When Al substituting for Sn in NiCuSn4 in P4/mmm (1 in 16) is calculated with DFT-PBEsol, the density of states N(E) averaged over approximately EF ± 0.4 eV is 0.390 states/eV per atom.
Experimentally, LaGe3 (R-3m) has a = 6.376, c = 22.272 Å (powder X-ray diffraction). When LaGe3 in R-3m is calculated with DFT-r2SCAN (remark: doubtful: the k-mesh, or the interpolation on it, may be too coarse), the a is 6.433 Å and the lattice parameter c is 22.02 Å.
We ran DFT-PBEsol on SrMg5In6 in Cmmm (remark: without LO-TO splitting) and found that its highest optical phonon frequency at Γ is 202 cm^-1.
We ran DD-r2SCANH on Ba2Sr2Se3Te in Pmmm and found that its computed electronic band gap is 3.16 eV.
Measurements on TiTe2 (1T-CdI2 type, P-3m1) find a work function of 5.5 eV ((001) face, very-low-energy electron diffraction). When a two-dimensional crystal of CdI2-type titanium(IV) telluride (1 ML) is calculated with rev-vdW-DF2 (remark: doubtful), the electron work function is 5.02 eV.
When AgCoF4 in Cmmm is calculated with DFT-HSE06 (remark: not the ground state), the computed electronic band gap is 2.62 eV.
When Sr2NbN3 in C2/c is calculated with DFT-r2SCAN, the average volume per atom is 17.7 Å³ per atom.
We ran DFT-PBEsol on a (110)-oriented Au2GaSb surface in I-42d (film thickness 6.4 Å) and found that its mean nearest-neighbor separation is 2.565 Å, its slab thickness between the outermost nuclei is 5.950 Å and its shortest interatomic contact is 2.487 Å.